Calculated properties

crystal	space group	system	method	remark	result	experiment
monoclinic YLuSi2O7	C2	-2.25% biaxial strain in the (001) plane, other dimensions held	PBE	-	average electron effective mass 0.50 m₀	-
HgCr2S4	Fd-3m	-1% uniaxial strain along [001]	LDA	-	density of states within about 0.4 eV of the Fermi energy 0.111 states/eV per atom; spin polarization P close to the Fermi level 31.21 %; max. atomic spin moment ms 2.970 μB	unstrained HgCr2S4 (Fd-3m): ordered moment = 2.7 μB (for Cr, 1.5 K, neutron powder diffraction)
MgCd2HgTe4	Pm	-	LDA	-	distance from magnesium to the closest atom in its first coordination shell 2.759 Å; maximum distance from Mg to its first-shell neighbors 2.768 Å	-
cubic Ca3GeS	Pm-3m	-	WC	doubtful: it includes the strain energy of another functional's geometry	formation enthalpy -0.98 eV/atom	-
monoclinic ordered Mg0.5Cd0.25Hg0.25Te	Cm	-1% biaxial strain in the (010) plane	PBE	-	average electron effective mass 0.10 m₀	-
orthorhombic CsTlCrO3	Cmcm	-	PBE+U	-	mean atomic volume 20.6 Å^3/atom	-
fluorite-type CoSi2	-	at 3 GPa	PET-OMat-S (machine-learned potential)	-	mean atomic volume 12.6 Å^3/atom	CoSi2 (Fm-3m) at ambient pressure: volume = 12.87 Å³/atom (diffraction)
Sr2CaHf2O7	I4mm	at 3 GPa	PBE	-	computed min. direct gap 3.873 eV	-
MgSn2O4	R3m	-	SevenNet-0 (machine-learned potential)	-	formation enthalpy -1.66 eV/atom	-
tetragonal LiZnPS4	I-4	at 0.5 GPa	PBE	-	elastic tensor component C33 45.59 GPa; elastic tensor component C44 22.80 GPa; Voigt-Reuss-Hill Poisson ratio ν_VRH 0.289; polycrystalline P-wave velocity 4.557 km/s; polycrystalline shear wave velocity 2.484 km/s; Debye temperature derived from elastic moduli 296.1 K	-
InGa3Al2N6	P-4m2	-	MACE-MPA-0 (machine-learned potential)	without LO-TO splitting	top zone-centre optical mode 759 cm⁻¹	-
MgO	F-43m	-	r²SCAN+D3(BJ)	-	energy relative to the rock-salt phase 183.5 meV atom⁻¹	-
rhombohedral CdAl2GeO6	R3	+1.5% shear strain between [1-100] and [11-20]	PET-MAD-S 1.6+D3(BJ) (machine-learned potential)	-	strain energy per atom 0.810 meV atom⁻¹; shearing stress 1.806 GPa	-
hexagonal Ti3Co3GeSi2	P-62m	at 6 GPa	WC	-	density of states within about 0.2 eV of the Fermi energy 0.713 states/eV per atom	-
trigonal ordered Cd0.5Zn0.5S	P3m1	+1% biaxial strain in the (0001) plane	PET-MAD-S 1.6 (machine-learned potential)	-	mean atomic volume 22.7 Å^3/atom	-
PdNiSn2	Pmc21	-	PBE	-	density of states within about 0.2 eV of the Fermi energy 0.302 states/eV per atom	-